{"compound": "rhombohedral Na6CSe", "space_group": "No. 166", "method": "PET-OMat-S (machine-learned potential)", "shear modulus (VRH average) [GPa]": 4.46, "Hill-averaged Young's modulus [GPa]": 11.61, "C11 [GPa]": 30.56, "C12 [GPa]": 10.22, "C13 [GPa]": 5.30, "C33 [GPa]": 7.38}
{"compound": "orthorhombic HfTi2CrN4", "space_group": "No. 47", "method": "PBEsol", "total magnetic moment per atom [Bohr magnetons per atom]": 0.22}
{"compound": "cubic dilithium oxide", "space_group": "No. 225", "system": "+0.8% biaxial strain in the (111) plane", "method": "rigid-ion Morse (force field)", "cell volume per atom [Å³ per atom]": 8.3, "experiment": "unstrained Li2O (Fm-3m): volume 8.22 Å³/atom (diffraction)"}
{"compound": "InVO4", "space_group": "Cmmm", "method": "AM05", "electron effective mass m* [m_e]": 0.76}
{"compound": "trigonal Sn2GeSe6", "space_group": "No. 162", "method": "LDA", "lowest zone-center optical phonon frequency (negative if imaginary) [1/cm]": 52.91}
{"compound": "rhombohedral SnSi6C7", "space_group": "No. 160", "system": "-1.5% uniaxial strain along [0001]", "method": "GFN1-xTB (tight binding)", "electron effective mass m* [m_e]": 0.61}
{"compound": "tetragonal Al2NP", "space_group": "No. 115", "system": "Pm order with 67% unlike pairs", "method": "revPBE+D3(BJ)", "remark": "doubtful: it includes the strain energy of another functional's geometry", "ΔE vs. R3m order [meV per atom]": -66.83}
{"compound": "trigonal GaInCu2O4", "space_group": "No. 164", "system": "+2% biaxial strain in the (10-10) plane", "method": "HSE06", "calculated min. direct gap [eV]": 2.574}
{"compound": "monoclinic NbMn3Li2O8", "space_group": "No. 12", "method": "HSE06", "total magnetic moment per atom [Bohr magnetons per atom]": 0.29}
{"compound": "tetragonal ditantalum pentoxide", "space_group": "No. 139", "method": "PBEsol", "calculated VBM–CBM gap [eV]": 1.61, "experiment": "Ta2O5 (Amm2): band gap 4.0 eV (powder, diffuse reflectance)"}
{"compound": "trigonal palladium disulfide", "space_group": "No. 164", "method": "optB88-vdW", "N(E) within ~0.2 eV of E_F [states/eV per atom]": 0.325, "⟨v_F⟩ [10⁵ m/s]": 4.235}
{"compound": "rhombohedral Al2PAs", "space_group": "No. 160", "system": "+2.4% biaxial strain in the (0001) plane", "method": "PBE+D3(BJ)", "strain-induced change in total energy [meV per atom]": 13.22, "mean in-plane stress σ_∥ (positive = tensile) [GPa]": 3.954}
{"compound": "B1 zirconium(III) nitride", "system": "+2.4% biaxial strain in the (001) plane", "method": "PBEsol", "N(E) within ~0.2 eV of E_F [states/eV per atom]": 0.339, "⟨v_F⟩ [10⁵ m/s]": 9.869, "strain-induced change in total energy [meV per atom]": 25.70, "mean in-plane stress σ_∥ (positive = tensile) [GPa]": 13.50}
{"compound": "orthorhombic NbVSe4", "space_group": "No. 65", "system": "+1% biaxial strain in the (001) plane", "method": "PBEsol", "N(E) within ~0.2 eV of E_F [states/eV per atom]": 0.731, "spin polarization around the Fermi energy [%]": 16.73, "maximum site-projected spin moment [Bohr magnetons]": 0.514, "strain-induced change in total energy [meV per atom]": 2.368, "mean in-plane stress σ_∥ (positive = tensile) [GPa]": 1.800}
{"compound": "CuIn", "space_group": "R-3m", "method": "PBEsol", "remark": "doubtful", "⟨v_F⟩ [10⁵ m/s]": 10.48}
{"compound": "Cs2Ge2Cl3I3", "space_group": "P-4m2", "method": "PBE", "electron effective mass m* [m_e]": 0.18}
{"compound": "monoclinic Sb4STe5", "space_group": "No. 6", "system": "+3% uniaxial strain along [001]", "method": "PBE+D3(BJ)", "cell length a [angstrom]": 7.247, "b-axis length [angstrom]": 4.173, "unit cell dimension c [angstrom]": 10.48, "ρ [g/cm³]": 6.237, "mean NN distance [angstrom]": 2.913, "smallest first-neighbour distance of tellurium [angstrom]": 2.973}
{"compound": "tetragonal SnTi2SrO6", "space_group": "No. 123", "method": "MACE-MPA-0+D3(BJ) (machine-learned potential)", "remark": "without LO-TO splitting", "highest-frequency Γ mode without LO–TO splitting [1/cm]": 760}
{"compound": "B19 PtMo", "method": "LDA", "N(E) within ~0.2 eV of E_F [states/eV per atom]": 0.716, "⟨v_F⟩ [10⁵ m/s]": 3.775}
{"compound": "SrPbO3", "space_group": "Pm-3m", "method": "PBE", "formation energy per atom [eV/atom]": -1.60, "experiment": "SrPbO3 (Pnma): formation enthalpy -949.4 kJ/mol, or -1.968 eV/atom (powder, 298.15 K, isoperibol solution calorimetry in 6M HCl)"}
{"compound": "tetragonal PbYPS", "space_group": "No. 123", "system": "-1.2% biaxial strain in the (001) plane", "method": "SevenNet-0 (machine-learned potential)", "cell volume per atom [Å³ per atom]": 24.0}
{"compound": "pyrite-type platinum diphosphide", "method": "HSE06@PBE", "calculated VBM–CBM gap [eV]": 1.67}
{"compound": "trigonal PdCo5", "space_group": "No. 164", "system": "-0.8% uniaxial strain along [1-100]", "method": "PBEsol", "calculated VBM–CBM gap [eV]": 0.00}
{"compound": "tetragonal SrHfO3", "space_group": "I4/mcm", "method": "HSE06@PBE", "calculated VBM–CBM gap [eV]": 5.94, "experiment": "SrHfO3 (cubic perovskite, Pm-3m): band gap 6.1 eV"}
{"compound": "SrCaTi2O6", "space_group": "I-42m", "method": "rigid-ion Morse (force field)", "cell volume per atom [Å³ per atom]": 11.7}
{"compound": "rhombohedral ZrHfS4", "space_group": "No. 166", "method": "PBE", "formation energy per atom [eV/atom]": -1.38}
{"compound": "CuAu-ordered AlGaN2", "space_group": "No. 115", "system": "-1.5% biaxial strain in the (110) plane", "method": "PBEsol", "total (electronic + ionic) dielectric constant": 9.2}
{"compound": "Pb3HgNbP4", "space_group": "P-43m", "system": "at 8 GPa", "method": "PBEsol", "N(E) within ~0.2 eV of E_F [states/eV per atom]": 0.427}
{"compound": "trigonal AlGa2Sb2As", "space_group": "No. 156", "method": "GW (G₀W₀@PBE)", "calculated VBM–CBM gap [eV]": 0.84}
{"compound": "ZrHf3Se4Te4", "system": "2D sheet, +1.5% biaxial strain in its plane", "method": "PBE", "CBM depth below vacuum [eV]": 4.77}
{"compound": "orthorhombic CoAg3", "space_group": "No. 44", "method": "MACE-MPA-0 (machine-learned potential)", "lowest zone-center optical phonon frequency (negative if imaginary) [1/cm]": 62.21}
{"compound": "monoclinic ZrSi2O6", "space_group": "No. 5", "system": "+2% uniaxial strain along [100], other dimensions held", "method": "PBE", "remark": "doubtful", "hole effective mass (harmonic mean over directions) [m_e]": 2.832}